Calculated properties

According to vdW-DF-C09, antifluorite Li2Se in Fm-3m has a volume of 18 Å³/atom. In the lab, it shows a volume of 18.05 Å³/atom (diffraction). According to PBE, A15 Ta₃Si has a volume of 17 Å³/atom. At the PBE level, 2H-CuScO2 in P63/mmc shows a volume of 13 Å³/atom. In experiments on it, the volume is 12.77 Å³/atom (100 K, diffraction). According to r2SCAN, AuGa2 in Fm-3m (-1.2% uniaxial strain along [001]) has a volume of 19 Å³/atom. When unstrained AuGa2 (Fm-3m) is measured, the volume is 18.57 Å³/atom (diffraction). At the PET-OMAD-S (machine-learned potential) level, TlYS2 in R-3m shows a volume of 25 Å³/atom. At the r2SCAN level, NiAs-type SnCu (under 6 GPa pressure) shows a volume of 18 Å³/atom. When SnCu (P63/mmc) at ambient pressure is measured, the volume is 19.33 Å³/atom (diffraction). At the PBEsol level, fluorite-type SnO₂ in Fm3̄m shows a volume of 11 Å³/atom. As measured, SnO2 (P42/mnm) has a volume of 11.92 Å³/atom (diffraction). At the PBEsol level, fcc Al (under 20 GPa pressure) shows a volume of 14 Å³/atom. Experiment gives Al (Fm-3m) at ambient pressure a volume of 16.60 Å³/atom (diffraction). At the r2SCAN level, B6P in R-3m (+1.2% biaxial strain in the (0001) plane) shows a volume of 9 Å³/atom. According to SevenNet-0 (machine-learned potential), beta-Sn in I41/amd (+3% biaxial strain in the (001) plane) has a volume of 30 Å³/atom. Experiment gives unstrained Sn (I41/amd) a volume of 27.06 Å³/atom (298 K, diffraction). At the PBE level, hexagonal-diamond Ge shows a volume of 24 Å³/atom. In the lab, Ge (Fd-3m) shows a volume of 22.63 Å³/atom (diffraction). At the PBEsol level, AgCu2Sn in P-6m2 shows a volume of 17 Å³/atom. According to rev-vdW-DF2, FeAsS in P21/c has a volume of 14 Å³/atom. Experiment gives FeAsS (P21/c) a volume of 14.62 Å³/atom (diffraction). At the RPBE level, SnGeSSe in R3m shows a volume of 27 Å³/atom. At the PBEsol level, Ta₂Ag in P3̄m1 shows a volume of 18 Å³/atom. At the GFN1-xTB (tight binding) level, zinc-blende BeSe in F4̄3m (under 12 GPa pressure) shows a volume of 15 Å³/atom.